Al1 Ti1 Zr2 (space group P4/mmm, tetragonal) | DFT-PBEsol | bulk modulus: 108 GPa
Hf1 Mg1 Sc1 (space group P4/nmm, tetragonal) | DFT (LDA) | density of states within about 0.2 eV of the Fermi level: 0.939 states/eV per atom
Al1 O7 Si2 Y1 (space group C2, monoclinic) | MACE-MPA-0 (machine-learned potential) | energy of formation: -3.2 eV per atom
Au3 Pd1 (space group Fmmm, orthorhombic) | DFT-r2SCAN | density of states within about 0.4 eV of the Fermi level: 0.299 states/eV per atom | highest zone-centre vibration of the computed cell: 165.4 cm⁻¹
LaPt2Sn2 (space group I4/mmm) | DFT-PBEsol | lowest optical phonon at the zone centre (negative if imaginary): 70.13 cm⁻¹ | resistivity from phonons at 300 K (in the basal plane): 12.62 μΩ cm | resistivity from phonons at 300 K (along c): 37.86 μΩ cm | electron-phonon coupling constant λ: 0.398 | electrons' mean free path at 300 K: 8.937 nm
ErOF (erbium oxyfluoride) (space group P4/nmm, tetragonal) | SevenNet-0 (machine-learned potential) | volume: 12 Å³ per atom
Cl3 Te1 (space group Cm, monoclinic) | HSE06+D3 | lattice constant a: 6.629 Å | lattice constant b: 11.81 Å | lattice constant c: 7.013 Å | density: 2.997 g/cm³ | mean distance to the nearest neighbour: 2.449 Å | β of the conventional cell: 109.2 °
PdCo8 (space group I4/mmm) | optB88-vdW | net moment: 1.5 μB per atom
ordered In0.25Al0.75Bi (space group Cm, monoclinic) | DFT-r2SCAN | mean distance from the Bi site to its 4 nearest neighbours: 2.800 Å
Au3Cu (space group I4/mmm), -1.2% biaxial strain in the (100) plane | r2SCAN+D4 | density of states within about 0.2 eV of the Fermi level: 0.272 states/eV per atom | mean Fermi velocity: 11.76 10⁵ m/s | energy relative to the unstrained cell: 0.406 meV/atom | mean in-plane stress, positive in tension: -0.592 GPa
Ge4 Pb3 Si1 (space group Amm2, orthorhombic) | MS-PBEl | energy of formation: 0.3 eV per atom
C1 La3 Sn1 (space group I4mm, tetragonal) | DFT-HSE06 | calculated band gap: 0.0 eV
Mo1 O6 Ti1 V2 (space group R3, rhombohedral) | PBEsol+SOC | net moment: 0.2 μB per atom
In1 Mg1 Zr2 (space group Cmmm, orthorhombic) | PET-OMAD-S (machine-learned potential) | volume: 21 Å³ per atom
Mg2PN3 (space group Cmc21), +1% uniaxial strain along [001] | DFT-r2SCAN | volume: 11 Å³ per atom [measured: unstrained Mg2PN3 (Cmc21): volume 10.87 Å³/atom (diffraction)]
Rh4 W1 (space group I4/m, tetragonal), on the lattice of CrRh4 | DFT-r2SCAN | density of states within about 0.2 eV of the Fermi level: 1.102 states/eV per atom